| Compound | Space group | Case | measured | Functional | Remark | Highest zone-center phonon [cm-1] |
|---|---|---|---|---|---|---|
| IrKSe<sub>2</sub> | P-3m1 | - | - | GGA-PBEsol | without LO-TO splitting | 222 |
| Ni<sub>5</sub>SiAs | P4/mmm | - | - | SevenNet-l3i5 (machine-learned potential) | without LO-TO splitting | 292 |
| Ag2WS4 | I-42m | on the lattice of Ag2WSe4 | - | r2SCAN+rVV10 | without LO-TO splitting | 448 |
| SnSr<sub>2</sub>I<sub>6</sub> | C2/m | +1.5% equibiaxial strain in (001) | - | rVV10 | without LO-TO splitting | 139 |
| LiNbO3-type zinc metatitanate | R3c | -4.5% [0001] uniaxial strain | - | r²SCAN | without LO-TO splitting | 792 |
| Tl<sub>3</sub>AsSe<sub>3</sub> (thallium arsenic selenide) | R3m | at a pressure of 1.5 GPa | - | GGA-PBEsol | without LO-TO splitting | 235 |
| AgTi<sub>2</sub>ZrN | P4/mmm | +2% [110] uniaxial strain | - | PET-OMAD-S (machine-learned potential) | without LO-TO splitting | 622 |
| Cu<sub>2</sub>V<sub>3</sub> | I4/mmm | at a pressure of 3 GPa | - | PET-MAD-S 1.6 (machine-learned potential) | without LO-TO splitting | 325 |
| LaAlF6 | R-3 | - | - | SevenNet-l3i5 (machine-learned potential) | without LO-TO splitting | 594 |
| Sn<sub>4</sub>NiIr | P4/mmm | - | - | HISS | without LO-TO splitting | 196 |
| KNbO3 | P4mm | -4.5% uniaxial strain along [001] | unstrained KNbO3 (orthorhombic perovskite, Amm2): highest zone-centre phonon = 602 cm⁻¹ (ceramic, 300 K, Raman scattering) | PET-MAD-S 1.6 (machine-learned potential) | without LO-TO splitting | 468 |
| LiTiPdGa | F-43m | - | - | SOGGA | without LO-TO splitting | 435 |